{"compound": "Cs2Ni3P2I2", "space_group": "Fmm2", "system": "at 0.5 gigapascals", "method": "GGA-PBEsol", "cell parameter a [Å]": 6.242, "length of lattice vector b [Å]": 14.55, "c [Å]": 10.88, "D_calc [g cm⁻³]": 5.094, "⟨dNN⟩ [Å]": 2.582, "minimum distance from Cs to its nearest neighbors [Å]": 3.580}
{"compound": "ordered Ge2.5Si0.5N4", "space_group": "I-4", "method": "r²SCAN", "effective mass of electrons [m_e]": 0.26}
{"compound": "β-Li3PO4", "space_group": "Pmn21", "system": "under uniaxial strain of +0.8% in the [001] direction", "method": "GGA-PBE", "effective mass of electrons [m_e]": 0.61}
{"compound": "ordered Si0.5Ge0.5O2", "space_group": "I41md", "system": "under uniaxial strain of +1% in the [001] direction", "method": "PET-MAD-S 1.6 (machine-learned potential)", "lowest zone-center optical phonon frequency (negative if imaginary) [1/cm]": 206.4}
{"compound": "ordered Sn0.5Si0.5O2", "space_group": "P21/c", "system": "-2.4% (001) biaxial strain", "method": "HSE06@PBE", "theoretical minimum vertical band gap [eV]": 4.387}
{"compound": "TaNb2C3", "space_group": "C2/c", "method": "PET-OMat-S (machine-learned potential)", "E_form [eV per atom]": -0.6}
{"compound": "high-temperature cubic BaSO4", "method": "PBE0@PBE", "theoretical minimum vertical band gap [eV]": 7.033}
{"compound": "intermetallic PtRu3", "space_group": "R-3m", "system": "under uniaxial strain of -1.5% in the [1-100] direction", "method": "GGA-PBE", "DOS within ~0.2 eV of EF [states/eV per atom]": 0.997, "mean Fermi velocity ⟨vF⟩ [10⁵ m/s]": 5.183, "strain-induced change in total energy [meV atom⁻¹]": 4.895, "tension-positive uniaxial stress [GPa]": -7.474}
{"compound": "MnMoGa2", "space_group": "P21/m", "method": "revPBE", "remark": "doubtful: it includes the strain energy of another functional's geometry", "E_form [eV per atom]": 0.0}
{"compound": "Ga2NSb", "space_group": "P3m1", "method": "PET-MAD-S 1.6 (machine-learned potential)", "V/N [A^3/atom]": 18}
{"compound": "Zn3Bi2", "space_group": "Pn-3m", "system": "at 1.5 GPa", "method": "GGA-PBEsol", "V/N [A^3/atom]": 26}
{"compound": "BaSr2Ti3O9", "space_group": "P-3m1", "system": "+1.5% biaxial strain in the (0001) plane", "method": "GGA-PBEsol", "perpendicular strain ε⊥ along the (0001) normal [%]": -0.890}
{"compound": "AlInB2Sb4", "space_group": "P-4m2", "system": "-1% biaxial strain in the (110) plane", "method": "PET-OMat-S (machine-learned potential)", "strain-induced change in total energy [meV atom⁻¹]": 1.701, "mean in-plane stress σ∥ (positive = tensile) [GPa]": -1.006}
{"compound": "titanium sulfide (TiS)", "space_group": "P63/mmc", "lab value": "a = 3.299, c = 6.38 Å (NiAs type), density 4.46 g/cm³ (hexagonal, theoretical density)", "method": "GGA-PBEsol", "cell parameter a [Å]": 3.207, "c [Å]": 6.412, "D_calc [g cm⁻³]": 4.648, "⟨dNN⟩ [Å]": 2.449}
{"compound": "ordered InP0.25As0.75", "space_group": "R3m", "system": "under uniaxial strain of +1.2% in the [11-20] direction", "method": "MACE-MPA-0 (machine-learned potential)", "V/N [A^3/atom]": 29}
{"compound": "palladium cobalt silicide (PdCo3Si8)", "space_group": "Cmmm", "method": "GGA-PBE", "DOS within ~0.4 eV of EF [states/eV per atom]": 0.264}
{"compound": "Fe3Mn6GeSi2", "space_group": "P-3m1", "system": "-0.75% (0001) biaxial strain", "method": "GGA-PBEsol", "V/N [A^3/atom]": 11}
{"compound": "NaLiCl2", "space_group": "P4/mmm", "method": "GGA-PBE", "remark": "doubtful", "lowest zone-center optical phonon frequency (negative if imaginary) [1/cm]": -96.05}
{"compound": "sodium lithium manganese oxide (NaLiMnO3)", "space_group": "Fdd2", "method": "PBE+U", "magnetic moment per atom [μB/atom]": 0.5}
{"compound": "tin lead telluride (SnPbTe2)", "space_group": "Pmn21", "method": "DFT-LDA", "remark": "doubtful: it includes the strain energy of another functional's geometry", "E_form [eV per atom]": -0.3}
{"compound": "CdZn3S3Te", "space_group": "P3m1", "method": "PET-OMAD-S (machine-learned potential)", "lowest zone-center optical phonon frequency (negative if imaginary) [1/cm]": 33.97}
{"compound": "4H-SiC", "space_group": "P63mc", "system": "-1% uniaxial strain along [0001]", "lab value": "unstrained SiC (R3m): volume 10.35 Å³/atom (diffraction)", "method": "MEAM (force field)", "V/N [A^3/atom]": 10}
{"compound": "Na2H2SbI", "space_group": "Pm", "method": "PW91", "theoretical Eg [eV]": 0.5}
{"compound": "Ga6P5As", "space_group": "P3m1", "system": "[0001], [1-100] shear strain component = +6.75%", "method": "r²SCAN", "remark": "without LO-TO splitting", "highest-frequency Γ mode without LO–TO splitting [1/cm]": 386}
{"compound": "indium copper oxide (InCu3O2)", "space_group": "Cmme", "method": "GGA-PBEsol", "DOS within ~0.4 eV of EF [states/eV per atom]": 0.237}
{"compound": "Y5Pb3", "space_group": "P63/mcm", "method": "GGA-PBEsol", "DOS within ~0.4 eV of EF [states/eV per atom]": 0.683}
{"compound": "ordered K0.5Na0.5H", "space_group": "P4/mmm", "system": "[110], [001] shear strain component = +1.5%", "method": "DFT-LDA", "remark": "without LO-TO splitting", "highest-frequency Γ mode without LO–TO splitting [1/cm]": 856}
{"compound": "Cu4Mn4PAs3", "space_group": "Amm2", "system": "-2% biaxial strain in the (001) plane", "method": "GGA-PBEsol", "remark": "not the ground state; doubtful", "mean in-plane stress σ∥ (positive = tensile) [GPa]": -2.295}
{"compound": "w-BN", "space_group": "P63mc", "system": "+2% biaxial strain in the (10-10) plane, other dimensions held", "method": "GFN1-xTB (tight binding)", "strain-induced change in total energy [meV atom⁻¹]": 14.73, "mean in-plane stress σ∥ (positive = tensile) [GPa]": 19.13}
{"compound": "KLaZr2O6", "space_group": "I-42m", "system": "-3.6% biaxial strain in the (001) plane", "method": "LAK", "orientationally averaged effective hole mass (harmonic average) [m_e]": 1.374}
{"compound": "ordered AlTe0.5Se0.5", "system": "two-dimensional (2D) nanosheet", "method": "PET-MAD-S 1.6 (machine-learned potential)", "remark": "without LO-TO splitting", "highest-frequency Γ mode without LO–TO splitting [1/cm]": 431}
{"compound": "indium germanide (InGe)", "space_group": "I-4m2", "method": "PET-OMAD-S (machine-learned potential)", "V/N [A^3/atom]": 22}